DFT results

Calculations on the V(O)× defect (3-fold site) in AlO6Sc3 in No. 12 (40 atoms per supercell) with HSE06 yield a calculated largest energy gap near the Fermi level of 3.495 eV and a calculated electronic gap between occupied and empty levels of 1.531 eV.
With DD-RSH-CAM, we obtain for BiBrSr4Te2 in No. 139 a calculated largest energy gap near the Fermi level of 1.929 eV and a calculated electronic gap between occupied and empty levels of 1.929 eV.
Calculations on a neutral Sb vacancy (site 4 of 4) in InGa4AlSb6 in Cm (36-atom cell) with HSE06 yield a calculated largest energy gap near the Fermi level of 0.311 eV and a calculated electronic gap between occupied and empty levels of 0.000 eV.
With HSE06, we obtain for a neutral Y vacancy in Y3CoAlS7 in P63 (24-atom cell) (remark: doubtful: the moment doesn't fit the electron count, so bands are partly filled on this k-mesh) a calculated largest energy gap near the Fermi level of 1.673 eV, a calculated electronic gap between occupied and empty levels of 0.000 eV, a total spin magnetic moment of the cell of 0.500 μ_B and a largest on-site spin moment of 0.174 μ_B.
Measurements on undoped O5Ta2 (phase not stated) find a band gap of 4.0 eV. With PBEsol, we obtain for the H(i)× defect in O5Ta2 in No. 63 (42 atoms per supercell) a calculated largest energy gap near the Fermi level of 3.165 eV and a calculated electronic gap between occupied and empty levels of 0.000 eV.
As measured, undoped C (diamond, Fd-3m) has a band gap of 5.48 eV (0 K). With HSE03, we obtain for Ga substituting for C in C in Fd-3m (1 in 54) a calculated largest energy gap near the Fermi level of 3.831 eV and a calculated electronic gap between occupied and empty levels of 0.000 eV.
Calculations on Sr substituting for La in BaLa2ZnS5 in I4/mcm (1 in 8) with AM05 yield a calculated largest energy gap near the Fermi level of 1.620 eV and a calculated electronic gap between occupied and empty levels of 0.000 eV.
Calculations on Bi substituting for As in BaZrAs2O8 in P-3 (1 in 6) with HSE06 (remark: doubtful) yield a calculated largest energy gap near the Fermi level of 3.615 eV.
Calculations on the V(Al)× defect (site 4 of 5) in Al5GaN6 in No. 38 (48 atoms per supercell) with optB86b-vdW yield a calculated largest energy gap near the Fermi level of 2.922 eV and a calculated electronic gap between occupied and empty levels of 0.000 eV.
Measurements on undoped O4ScV (I41/amd) find an optical gap of 3.49 eV (77 K, lowest band of the luminescence excitation spectrum). With PBEsol+U, we obtain for the Re(V) defect in zircon-type O4ScV (1/8 substitution) a calculated largest energy gap near the Fermi level of 2.439 eV and a calculated electronic gap between occupied and empty levels of 0.322 eV.
With DD-RSH-CAM, we obtain for Lu substituting for Ba in Na3Ba3SbBi2 in P31m (1 in 9) a calculated largest energy gap near the Fermi level of 0.636 eV and a largest on-site spin moment of 0.055 μ_B.
Calculations on HfS6Se2Sn3 in No. 156 with r2SCAN50 yield a calculated largest energy gap near the Fermi level of 3.537 eV and a calculated electronic gap between occupied and empty levels of 3.537 eV.
With DD-RSH-CAM, we obtain for Gd substituting for Zr in Ruddlesden-Popper Ba2ZrO4 in I4/mmm (1 in 5) a calculated largest energy gap near the Fermi level of 3.288 eV, a total spin magnetic moment of the cell of 6 μ_B and a largest on-site spin moment of 6.851 μ_B.
Calculations on the V(O)× defect (next to 2 Al and 1 In) in AlGaIn2O6 in No. 1 (30 atoms per supercell) with LDA yield a calculated largest energy gap near the Fermi level of 1.282 eV and a calculated electronic gap between occupied and empty levels of 1.282 eV.
Calculations on a neutral Zn vacancy (site 4 of 7) in HgZn7S4Te4 in P3m1 (48-atom cell) with HSE03 yield a calculated largest energy gap near the Fermi level of 0.485 eV and a calculated electronic gap between occupied and empty levels of 0.000 eV.
Calculations on As substituting for P in skutterudite IrP3 in Im-3 (1 in 24) with HSE06 yield a calculated largest energy gap near the Fermi level of 0.652 eV and a calculated electronic gap between occupied and empty levels of 0.652 eV.
As measured, undoped Al2Ru (Fddd) has a band gap of 0.3 eV (polycrystal, 95% dense, Arrhenius fit of resistivity above 500 K). With GW (G0W0@r2SCAN), we obtain for the Tl(Al) defect in Al2Ru in No. 70 (6.25% Tl doping) a calculated largest energy gap near the Fermi level of 0.879 eV and a calculated electronic gap between occupied and empty levels of 0.879 eV.
Calculations on the Hg(Ga) defect (site 2 of 4) in CdGa4P4S in No. 8 (1/12 substitution) with WC yield a calculated largest energy gap near the Fermi level of 0.836 eV and a calculated electronic gap between occupied and empty levels of 0.000 eV.
Calculations on the V(Ag)× defect (site 2 of 2) in AgS2 in No. 9 (36 atoms per supercell) with vdW-DF2 yield a calculated largest energy gap near the Fermi level of 1.585 eV and a calculated electronic gap between occupied and empty levels of 0.000 eV.
Experimentally, undoped InP (F-43m) has a band gap of 1.34 eV (298 K). With r²SCAN, we obtain for the Lu(In) defect in InP (1/16 substitution) a calculated largest energy gap near the Fermi level of 1.234 eV and a calculated electronic gap between occupied and empty levels of 1.234 eV.
Calculations on the Bi(Mn) defect in Cl3FrMn in No. 194 (1/6 substitution) with DD-RSH-CAM yield a calculated largest energy gap near the Fermi level of 3.219 eV, a calculated electronic gap between occupied and empty levels of 3.219 eV, a total spin magnetic moment of the cell of 24 μ_B and a largest on-site spin moment of 4.671 μ_B.
With r2SCAN+D4, we obtain for the Au(Cd) defect (site 1 of 3) in Cd3HgSe4 in No. 6 (1/12 substitution) a calculated largest energy gap near the Fermi level of 0.342 eV and a calculated electronic gap between occupied and empty levels of 0.000 eV.
Calculations on the As(Sb) defect in Al3InSb4 in No. 121 (25% As doping) with HSE06 yield a calculated largest energy gap near the Fermi level of 1.470 eV and a calculated electronic gap between occupied and empty levels of 1.470 eV.
Calculations on Al substituting for Ga in MgGa2SnAs4 in I-42m (1 in 8) with r²SCAN yield a calculated largest energy gap near the Fermi level of 0.868 eV and a calculated electronic gap between occupied and empty levels of 0.868 eV.